Computed values

Task: estimate the DFT-PBEsol result for fluorite-type ScH2 [Fm-3m].
Answer: energy of formation -0.76 eV per atom
When ScH2 (Fm-3m) is measured, the formation enthalpy is -201 kJ/mol.